Simulation summary

According to r²SCAN+rVV10, a (0001) slab of hexagonal Y2Sc2O4(OH)2Se (P6_3/mmc, no. 194) has an electron affinity at the semilocal level of -0.42 eV and an ionization energy (IE) calculated with a semilocal XC functional of 1.48 eV.
At the r²SCAN+rVV10 level, a (110) slab of B3 BeTe shows an electron affinity at the semilocal level of 3.14 eV and an ionization energy (IE) calculated with a semilocal XC functional of 5.43 eV.
At the r²SCAN+rVV10 level, a (0001) slab of trigonal MoSeS (P-3m1, no. 164) (remark: edges about 0.7 eV deeper on a face of like energy) shows an electron affinity at the semilocal level of 4.00 eV and an ionization energy (IE) calculated with a semilocal XC functional of 4.79 eV.
At the r²SCAN+rVV10 level, a (001) slab of triclinic Cd10P2O4S9F4 (P1, no. 1) shows an electron affinity at the semilocal level of 5.08 eV and an ionization energy (IE) calculated with a semilocal XC functional of 6.72 eV.
At the r²SCAN+rVV10 level, the (010) surface of SnTeO4F2 (Pbcn) shows an electron affinity at the semilocal level of 7.22 eV and an ionization energy (IE) calculated with a semilocal XC functional of 9.51 eV.
At the r²SCAN+rVV10 level, the (11-20) surface of Sm(HCO2)3 (R3m) (remark: 4f levels left out) shows an electron affinity at the semilocal level of 2.23 eV and an ionization energy (IE) calculated with a semilocal XC functional of 6.84 eV.
According to r²SCAN+rVV10, a (11-23) slab of rhombohedral lithium tantalum oxide (Li7TaO6) (R3, no. 146) (remark: a learned potential puts a cut that couldn't be used 0.25 J/m² lower) has an electron affinity at the semilocal level of -0.01 eV and an ionization energy (IE) calculated with a semilocal XC functional of 4.99 eV.
At the r²SCAN+rVV10 level, the (110) surface of Mg2SnSiP4 (I-4) shows an electron affinity at the semilocal level of 3.83 eV and an ionization energy (IE) calculated with a semilocal XC functional of 5.74 eV.
According to r²SCAN+rVV10, a (0001) slab of hexagonal ordered W0.75Mo0.25S2 (P-6m2, no. 187) has an electron affinity at the semilocal level of 4.31 eV and an ionization energy (IE) calculated with a semilocal XC functional of 5.13 eV.
At the r²SCAN+rVV10 level, the (11-20) surface of LiZnSnSbO6 (R3) (remark: a learned potential puts a cut that couldn't be used 0.16 J/m² lower) shows an electron affinity at the semilocal level of 5.62 eV and an ionization energy (IE) calculated with a semilocal XC functional of 8.01 eV.
At the r²SCAN+rVV10 level, a (100) slab of cubic radium telluride (RaTe) (Fm-3m, no. 225) shows an electron affinity at the semilocal level of 2.39 eV and an ionization energy (IE) calculated with a semilocal XC functional of 4.55 eV.
At the r²SCAN+rVV10 level, the (0001) surface of Bi2GeS4 (R-3m) shows an electron affinity at the semilocal level of 5.13 eV and an ionization energy (IE) calculated with a semilocal XC functional of 6.06 eV.
At the r²SCAN+rVV10 level, a (0001) slab of epsilon-GaSe shows an electron affinity at the semilocal level of 4.09 eV and an ionization energy (IE) calculated with a semilocal XC functional of 5.29 eV. In experiments on GaSe (P-6m2), the ionisation energy is 5.4 eV (ultraviolet photoemission in ultrahigh vacuum). In experiments on GaSe (phase not stated), the electron affinity is 3.35 eV.
At the r²SCAN+rVV10 level, a (001) slab of monoclinic ordered SiSe1.5S0.5 (Cm, no. 8) (remark: from the mean of two unlike faces) shows an electron affinity at the semilocal level of 3.74 eV and an ionization energy (IE) calculated with a semilocal XC functional of 6.00 eV.
At the r²SCAN+rVV10 level, a (10-11) slab of rhombohedral dysprosium silver telluride (DyAg3Te3) (R-3, no. 148) (remark: a learned potential puts a cut that couldn't be used 0.06 J/m² lower; 4f levels left out) shows an electron affinity at the semilocal level of 3.69 eV and an ionization energy (IE) calculated with a semilocal XC functional of 5.04 eV.
According to r²SCAN+rVV10, the (0001) surface of TlIn2Ga2O6(AsO4) (R-3) has an electron affinity at the semilocal level of 8.76 eV and an ionization energy (IE) calculated with a semilocal XC functional of 10.28 eV.
At the DFT-r2SCAN level, a (011) slab of orthorhombic Ba3PO2N2H (Pnma, no. 62) shows an electron affinity at the semilocal level of -0.42 eV and an ionization energy (IE) calculated with a semilocal XC functional of 2.60 eV.
At the r²SCAN+rVV10 level, the (110) surface of RuSi2 (Cmce) shows an electron affinity at the semilocal level of 3.95 eV and an ionization energy (IE) calculated with a semilocal XC functional of 4.73 eV.
According to r²SCAN+rVV10, a (0001) slab of trigonal Bi2Mn(TeO6)(SeO4)2 (P-31c, no. 163) has an electron affinity at the semilocal level of 7.38 eV.
At the r²SCAN+rVV10 level, the (001) surface of NaLi5MgTe4 (P21/m) shows an electron affinity at the semilocal level of 1.48 eV and an ionization energy (IE) calculated with a semilocal XC functional of 4.30 eV.
At the r²SCAN+rVV10 level, the (011) surface of SrFe2OS2 (Pmmn) shows an electron affinity at the semilocal level of 3.56 eV and an ionization energy (IE) calculated with a semilocal XC functional of 4.03 eV.
At the r²SCAN+rVV10 level, the (001) surface of BiSe2 (C2/m) shows an electron affinity at the semilocal level of 4.10 eV and an ionization energy (IE) calculated with a semilocal XC functional of 4.95 eV.
At the r²SCAN+rVV10 level, the (110) surface of HgCd2Se2S (Cmc21) shows an electron affinity at the semilocal level of 5.16 eV and an ionization energy (IE) calculated with a semilocal XC functional of 5.82 eV.
At the DFT-r2SCAN level, a (310) slab of tetragonal ordered Ba0.75Sr0.25TiO3 (I4mm, no. 107) (remark: a learned potential puts a cut that couldn't be used 0.13 J/m² lower) shows an electron affinity at the semilocal level of 3.45 eV and an ionization energy (IE) calculated with a semilocal XC functional of 5.70 eV.
At the r²SCAN+rVV10 level, a (010) slab of orthorhombic FrSiON (Cmce, no. 64) shows an electron affinity at the semilocal level of -0.06 eV and an ionization energy (IE) calculated with a semilocal XC functional of 1.98 eV.
According to r²SCAN+rVV10, a (110) slab of cubic ordered InAs0.25P0.75 (P-43m, no. 215) has an electron affinity at the semilocal level of 4.34 eV and an ionization energy (IE) calculated with a semilocal XC functional of 5.31 eV.
According to r²SCAN+rVV10, a (100) slab of cubic lutetium nitride (LuN) (Fm-3m, no. 225) has an electron affinity at the semilocal level of 3.28 eV and an ionization energy (IE) calculated with a semilocal XC functional of 3.41 eV.
According to r²SCAN+rVV10, the (01-11) surface of Li2SrO2 (P-3m1) has an electron affinity at the semilocal level of -0.72 eV and an ionization energy (IE) calculated with a semilocal XC functional of 4.05 eV.
At the r²SCAN+rVV10 level, a (10-3) slab of triclinic scandium chromium oxide (Sc2Cr3O12) (P-1, no. 2) shows an electron affinity at the semilocal level of 5.88 eV and an ionization energy (IE) calculated with a semilocal XC functional of 8.51 eV.
According to DFT-r2SCAN, a (31-1) slab of monoclinic lanthanum neodymium oxide (La4Nd2O9) (C2/m, no. 12) (remark: about 0.9 eV more on a face of like energy; 4f levels left out) has an electron affinity at the semilocal level of 1.04 eV and an ionization energy (IE) calculated with a semilocal XC functional of 5.25 eV.
At the DFT-r2SCAN level, a (21-34) slab of rhombohedral yttrium scandium oxide (Y3ScO6) (R-3, no. 148) (remark: about 0.3 eV less on a face of like energy) shows an electron affinity at the semilocal level of 0.33 eV and an ionization energy (IE) calculated with a semilocal XC functional of 5.53 eV.
At the DFT-r2SCAN level, the (011) surface of monazite-type LaAsO4 (P21/c) shows an electron affinity at the semilocal level of 2.43 eV and an ionization energy (IE) calculated with a semilocal XC functional of 7.63 eV.